First-principles data

| formula | symmetry | case | method | mean atomic volume [A^3/atom] | lab value |
|---|---|---|---|---|---|
| tetragonal silver mercuric iodide | - | - | r2SCAN+rVV10 | 36.3 | volume = 36.01 Å³/atom (diffraction) |
| tetragonal lanthanum oxide fluoride | P4_2/mmc, no. 131 | - | DFT (r2SCAN) | 15.8 | LaOF (R-3m): volume = 15.96 Å³/atom (diffraction) |
| monoclinic Rb2Ag2F13 (rubidium silver fluoride) | C2, no. 5 | - | DFT (r2SCAN) | 16.4 | - |
| rhombohedral Mg4CdS5 (magnesium cadmium sulfide) | R-3m, no. 166 | - | HSEsol | 17.8 | - |
| scheelite lutetium lithium fluoride | - | - | PBE0 | 11.6 | - |
| NbMoTe | P4/nmm | - | r2SCAN+rVV10 | 20.7 | - |
| rhombohedral Zr6H7 (zirconium hydride) | R3m, no. 160 | - | DFT (LDA) | 11.9 | - |
| NaAgC2 | P4/mmm | - | HSEsol | 18.3 | - |
| rhombohedral CsGdO2 (cesium gadolinium oxide) | R-3m, no. 166 | - | DFT (r2SCAN) | 19.1 | - |
| tetragonal Rb2KBiBr6 (rubidium potassium bismuth bromide) | I4/m, no. 87 | - | r2SCAN+rVV10 | 38.3 | - |
| LiBaSrAlO4 | Cmc21 | - | DFT-PBE | 14.8 | - |
| hexagonal Li-Y-Al compound LiY2Al3 | P6_3/mmc, no. 194 | - | DFT (r2SCAN) | 20.5 | - |
| monoclinic Ti4N5 (titanium nitride) | C2/m, no. 12 | - | DFT (r2SCAN) | 10.4 | - |
| monoclinic Li7N2Cl | C2/c, no. 15 | - | DFT (r2SCAN) | 11.6 | - |
| monoclinic Li4CuF6 (lithium copper fluoride) | C2/m, no. 12 | - | DFT (r2SCAN) | 9.4 | - |
| tetragonal Pb2MgF6 (lead magnesium fluoride) | I4/mmm, no. 139 | - | hybrid DFT (HSE06) | 13.8 | - |
| monoclinic HfZrBr4 (hafnium zirconium bromide) | P2_1/m, no. 11 | - | r2SCAN+rVV10 | 25.6 | - |
| monoclinic Fe2GeO5 | C2/c, no. 15 | - | r2SCAN+U | 10.1 | - |
| FeVMoO7 | R-3 | - | r2SCAN+U | 17.6 | FeVMoO7 (P-1): volume = 14.30 Å³/atom (153 K, diffraction) |
| rhombohedral Be3GaAsTe3 | R3m, no. 160 | - | r2SCAN+rVV10 | 22.4 | - |
| cubic Li-La-Mg compound Li12LaMg16 | I-43m, no. 217 | - | DFT (r2SCAN) | 21.7 | - |
| monoclinic Be2(PO4)F | P2_1, no. 4 | - | DFT (r2SCAN) | 10.3 | - |
| monoclinic BaCo2ThO6 (barium cobalt thorium oxide) | P2_1/m, no. 11 | - | r2SCAN+U | 11.7 | - |
| orthorhombic Nb3IrB3 (niobium iridium boride) | Cmcm, no. 63 | - | DFT-PBE | 12.0 | - |
| α-platinic oxide | P-3m1, no. 164 | - | vdW-DF3-opt2 | 11.7 | - |
| tetragonal RbSrSb (rubidium strontium antimonide) | P4/nmm, no. 129 | ISPIN = 1 | DFT (r2SCAN) | 46.1 | - |
| rhombohedral Li3CaMg2N3 (lithium calcium magnesium nitride) | R3m, no. 160 | - | DFT (r2SCAN) | 11.7 | - |
| cubic Ta-Co-Be compound Ta3Co8Be3 | Fm-3m, no. 225 | - | DFT (r2SCAN) | 11.4 | - |
| TbInS3 | Cmcm | - | DFT (r2SCAN) | 21.4 | - |
| monoclinic Cs2Cr2Se3 (cesium chromium selenide) | P2_1/m, no. 11 | - | DFT-PBE | 35.6 | - |
| AlOCl | P42/nmc | - | DFT (r2SCAN) | 15.6 | AlOCl (Pmmn): volume = 16.71 Å³/atom (diffraction) |
| trigonal Ni-Sn compound Ni9Sn | P-3m1, no. 164 | - | DFT (r2SCAN) | 11.4 | - |